{"compound": "low clinoenstatite magnesium metasilicate", "system": "shear strain of +2.25% between the [010] and [001] directions", "method": "PBE", "theoretical smallest direct gap [eV]": 4.680, "experimental value": "unstrained MgSiO3 (enstatite, Pbca): band gap 8.8 eV (300 K, normal-incidence specular reflectance)"}
{"compound": "Ti2SnBaO6", "space_group": "Pmm2, orthorhombic", "method": "PBEsol", "bulk modulus [GPa]": 75}
{"compound": "hexagonal cadmium selenide", "system": "+0.5% axial strain in the [0001] direction", "method": "PBEsol+D3(BJ)", "remark": "without LO-TO splitting", "highest zone-center phonon [cm-1]": 202}
{"compound": "Ga3AlCdMgSe8", "space_group": "R3m, rhombohedral", "method": "MACE-MPA-0 (machine-learned potential)", "bulk modulus [GPa]": 60}
{"compound": "Ni9PtFeMn", "space_group": "Amm2, orthorhombic", "method": "PET-OMat-S (machine-learned potential)", "formation energy [eV/atom]": -0.1}
{"compound": "AlBN2", "space_group": "P3m1, trigonal", "method": "GW (G₀W₀@LDA)", "theoretical band gap [eV]": 5.7}
{"compound": "VS2 (vanadium disulfide)", "space_group": "P42/mnm, tetragonal", "method": "MACE-MPA-0 (machine-learned potential)", "formation energy [eV/atom]": -0.7}
{"compound": "vacancy-ordered double perovskite rubidium hexachlorostannate", "space_group": "Fm-3m, cubic", "method": "PBEsol+D3(BJ)", "volume [Å³/atom]": 26, "experimental value": "volume 28.94 Å³/atom (diffraction)"}
{"compound": "Ca2FeCoO6", "space_group": "Fm-3m", "method": "PBEsol", "volume [Å³/atom]": 10}
{"compound": "Al9NbTa2", "space_group": "C2/m, monoclinic", "method": "r2SCAN", "density [g/cm³]": 6.169, "mean distance to the nearest neighbour [Å]": 2.708, "lattice constant a [Å]": 13.79, "lattice constant b [Å]": 5.420, "lattice constant c [Å]": 5.050, "β of the conventional cell [°]": 95.70}
{"compound": "NiPd", "space_group": "P-3m1, trigonal", "system": "-3% equibiaxial strain in (0001), other strain components zero", "method": "PBE", "magnetic moment [μB/atom]": 0.5}
{"compound": "Ga4SbP3", "space_group": "P-43m", "method": "PBEsol", "theoretical band gap [eV]": 0.3}